Computed values

At the DFT-r2SCAN level, HfO$_{4}$Sn (No. 31) shows a computed band gap of 3.06 eV.
At the DFT-r2SCAN level, La2Ir3Al (R-3m) shows a theoretical density of 12.72 g cm⁻³, an E$_{coh}$ of 6.34 eV/atom and a DOS(E$_{F}$) of 0.342 per eV per atom.
According to DFT-r2SCAN, Fe$_{2}$Rh$_{3}$Sn (No. 65) has a ΔH$_{f}$ of -0.27 eV/atom.
According to DFT-r2SCAN, FLiMgO$_{4}$Ta$_{2}$ (No. 188) has a cell volume per atom of 10.7 Å³ per atom.
According to DFT-r2SCAN, the pyrochlore samarium zirconate (111) surface has a surface energy per unit area of 1.08 J m⁻².
At the Boltzmann equation in PET-MAD, on a structure that the potential relaxed and DFT didn't level, LiIn3GaP3TeS (Imm2) (temperature: 300) shows a direction-averaged lattice thermal conductivity at 300 K from the phonon BTE with a machine-learning interatomic potential of 13.06 W m-1 K-1, a largest principal value of the lattice thermal conductivity tensor at 300 K (machine learning interatomic potential, phonon BTE) of 18.01 W m-1 K-1, a Boltzmann-transport lattice thermal conductivity κ$_{l}$ along the poorest-conducting direction at 300 K from a machine-learned force field of 4.03 W m-1 K-1, a ratio of largest to smallest principal lattice thermal conductivity at 300 K from the phonon Boltzmann equation with a machine-learnt potential of 4.47, a Tr(κ$_{L}$)/3 of the isotope-pure crystal at 300 K from the phonon Boltzmann equation with an ML interatomic potential of 13.57 W m-1 K-1 and a phonon ⟨Γ/ω⟩ at 300 K (MLIP, BTE) of 0.68 %.
According to r2SCAN+U, Cr$_{2}$NbO$_{14}$SbY$_{4}$ (No. 17) has a bulk modulus B of 186 GPa.
At the DFT-HSE06 level, baddeleyite-type titanium(IV) oxide (remark: without LO-TO splitting) shows a maximum zone-center phonon frequency (no LO-TO splitting) of 813 cm^-1. As measured, TiO2 (P42/mnm) has a highest zone-centre phonon of 828 cm⁻¹ (300 K, polarised Raman).
According to isotropic Eliashberg theory in r2SCAN, OTiV$_{3}$ (No. 123) (spin-orbit: if heavy) has a T$_{c}$ (iso. Eliashberg, r2SCAN, incl. any SOC correction) of 1.6 K.
According to DFT-HSE06, In$_{5}$RbTe$_{8}$ (No. 119) has a computed lowest direct bandgap of 1.50 eV.
At the DFT-PBEsol level, the Ag$_{2}$Cs$_{3}$ (11-5) surface (No. 12) shows a surface energy per unit area of 0.15 J m⁻².
According to r2SCAN+rVV10, Bi$_{3}$LuSr$_{3}$ (No. 161) has a computed band gap of 0.76 eV.